DFT results

| Compound | Space group | System | Method | Remark | Highest phonon wavenumber at q = 0 (without LO–TO splitting) [cm^-1] | expt. |
|---|---|---|---|---|---|---|
| Zn2IrSr | R3m | -1.5% biaxial strain parallel to (0001) | SG4 | without LO-TO splitting | 253 | - |
| HgSbP | Cm | +1.6% uniaxial deformation along [010], cell otherwise fixed | rVV10 | without LO-TO splitting | 322 | - |
| Zn3PbSSe3 | Pmm2 | - | DFT (LDA) | without LO-TO splitting | 300 | - |
| InAgAu2 | P4/mmm | - | PET-MAD-S 1.6 (machine-learned potential) | without LO-TO splitting | 148 | - |
| Y2ScNiCu2Al3 | Amm2 | - | DFT-PBEsol | without LO-TO splitting | 314 | - |
| HfZrPb2O6 | R3m | - | DFT-PBEsol | without LO-TO splitting | 797 | - |
| Al2Nb3 | P4/mbm | - | DFT-HSE06 | without LO-TO splitting | 481 | - |
| MnP-type PdSi | Pnma | -1% biaxial strain in the (001) plane | PET-OMAD-S (machine-learned potential) | without LO-TO splitting | 384 | - |
| AuPt7 | Fm-3m | - | DFT-r2SCAN | without LO-TO splitting | 194 | - |
| Cd2Hg2ZnSe5 | Imm2 | - | Stillinger-Weber (force field) | without LO-TO splitting | 303 | - |
| Ga2Al2N3P | P3m1 | +0.8% biaxial strain in the (0001) plane | DFT-PBEsol | without LO-TO splitting | 713 | - |
| Sn3Cd3S2Se4 | P-3m1 | - | DFT-PBEsol | without LO-TO splitting | 226 | - |
| PbSnS2 | P4/mmm | - | PET-OMAD-S (machine-learned potential) | without LO-TO splitting | 139 | - |
| CdCu2SiS2Se2 | Fmm2 | under an applied pressure of 0.5 GPa | DFT-HSE06 | without LO-TO splitting | 483 | - |
| Si6CSn2Ge3 | C2 | +1.6% biaxial strain parallel to (001) | BEEF-vdW | without LO-TO splitting | 583 | - |
| MgNiO2 | I41/amd | +2% biaxial strain in the (001) plane | rigid-ion Morse (force field) | not the ground state; without LO-TO splitting | 662 | - |
| CTe2 | Pa-3 | - | PET-OMat-S+D3(BJ) (machine-learned potential) | without LO-TO splitting | 1079 | - |
| NaCl-type ZnSe | - | +2% biaxial strain parallel to (001) | DFT-HSE06 | without LO-TO splitting | 92 | unstrained ZnSe (zinc blende, F-43m): highest zone-centre phonon = 205 cm⁻¹ (powder, 300 K, Raman scattering) |
| SnHf3 | Pm-3m | fixed Ti3Sn cell | DFT-r2SCAN | without LO-TO splitting | 219 | - |
| ScIn2AlN4 | R3m | - | DFT-PBEsol | without LO-TO splitting | 649 | - |
| MgTl2Te4 | R-3m | - | r2SCAN+D3(BJ) | without LO-TO splitting | 221 | - |
| NiAs-type PtSn | P63/mmc | +0.75% biaxial strain in the (0001) plane | DFT-PBEsol | without LO-TO splitting | 192 | - |
| Mo3Co | Immm | - | DFT-r2SCAN | without LO-TO splitting | 258 | - |
| γ-CuTi | P4/nmm | -3% biaxial strain parallel to (110) | DFT-r2SCAN | without LO-TO splitting | 332 | - |